Computed values

ordered InSb0.5As0.5 (P-6m2), external pressure of 1 GPa / HSE06 / density of states N(E) averaged over approximately EF ± 0.4 eV 0.338 states/eV per atom
K2VFCl4 (P4/mmm) / HSE06 / theoretical energy band gap 0.00 eV
C7H9N (Fdd2), external pressure of 2 GPa / HSE06+D3 / unit-cell edge length a 12.94 Å / cell length b 14.04 Å / length of lattice vector c 6.002 Å / calculated density 1.305 g cm⁻³ / ⟨dNN⟩ 1.129 Å / shortest H–neighbor distance in the first coordination shell 1.080 Å [measured: C7H9N (Fdd2): a = 13.782, b = 14.805, c = 6.317 Å (120 K, diffraction, on the paper's own axes)]
MgNi2O3 (Cmmm) / SCAN+rVV10 / density of states N(E) averaged over approximately EF ± 0.2 eV 0.249 states/eV per atom / spin polarisation in the vicinity of the Fermi level 5.05 % / largest atomic spin magnetic moment 0.760 μ_B
ordered Mo0.5W0.5N2 (P-6m2) / CHGNet 0.3.0 (machine-learned potential) / volume 9.7 Å^3/atom
Mo2Sr2NO5 (P4/mmm) / PBEsol (remark: without LO-TO splitting) / highest Γ-point phonon frequency 740 1/cm
Fe3CoPtNi7 (Pmm2) / HSE06 (remark: doubtful: it includes the strain energy of another functional's geometry) / heat of formation -0.30 eV atom⁻¹
Al3Ga4As7 (P1) / SevenNet-0+D3(BJ) (machine-learned potential) / heat of formation -0.37 eV atom⁻¹
CoMoSi (Pnma) / PET-OMat-S (machine-learned potential) / bulk modulus K 232 GPa
InTi4As3 (P63/mmc), +2% (11-20) biaxial strain / PET-OMat-S (machine-learned potential) / E(ε) − E(0) 5.787 meV atom⁻¹ / mean in-plane stress σ∥ (positive = tensile) 2.503 GPa
Hf2ZrNbS8 (P3m1), at 8 GPa / r2SCAN+D3(BJ) / relative change in volume ΔV/V0 -12.66 %
C18H10Br2O2S2 (P21/c) / rVV10 / volume 11.5 Å^3/atom
Fe2Pd2Ni3 (C2/m) / PBEsol+DMFT / maximum long-time d-shell magnetic moment in the paramagnetic phase 2.591 μ_B / maximum equal-time d-shell moment 2.797 μ_B
FeScC2 (Amm2) / PBEsol / density of states N(E) averaged over approximately EF ± 0.2 eV 0.552 states/eV per atom / mean carrier speed at the Fermi energy 2.276 10⁵ m/s / spin polarisation in the vicinity of the Fermi level -26.37 % / largest atomic spin magnetic moment 0.826 μ_B
Bi3As5Te6 (Pm), -2% (001) biaxial strain / r2SCAN / unit-cell edge length a 7.077 Å / cell length b 4.100 Å / length of lattice vector c 14.84 Å / calculated density 6.933 g cm⁻³ / ⟨dNN⟩ 2.762 Å / shortest Bi–neighbor distance in the first coordination shell 2.766 Å
Co4Nb3Ge2Si2 (Immm) / PBEsol (remark: without LO-TO splitting) / highest Γ-point phonon frequency 455 1/cm
Sc5AlTe4 (I4/m), at 0.5 GPa / PBEsol / density of states N(E) averaged over approximately EF ± 0.2 eV 0.495 states/eV per atom
CuTcF6 (R-3), +1.5% (0001) biaxial strain / SevenNet-0 (machine-learned potential) / volume 14.5 Å^3/atom
Cu2Au7 (P-31m) / EAM (force field) / polycrystalline shear modulus in the Voigt-Reuss-Hill approximation 33.90 GPa / Hill-averaged Young's modulus 95.07 GPa / second-order elastic constant C11 219.2 GPa / second-order elastic constant C12 140.4 GPa / second-order elastic constant C13 127.2 GPa / second-order elastic constant C33 232.5 GPa
KCsS (Pnma), lattice fixed to that of RbKS / MS-PBEl / reciprocal of the direction-averaged inverse hole effective mass 1.751 m_e
SnIn2Pt4Ca (R-3m) / HSE06 / volume 18.6 Å^3/atom
CoPSe (P21/c) / PBEsol / heat of formation -0.56 eV atom⁻¹
PtTaHf2Si4 (Pmm2) / MS2 / density of states N(E) averaged over approximately EF ± 0.2 eV 0.533 states/eV per atom
Zn2PbCs2S4 (C2/m) / HSE06 / optical absorption threshold at 10 per micron 3.804 eV / spectral reflectance at 589 nm 17.30 % / n(589 nm) 2.424 / extinction coefficient k at 589 nm 0.000 / n(193 nm) 1.857 / extinction coefficient k at 193 nm 1.490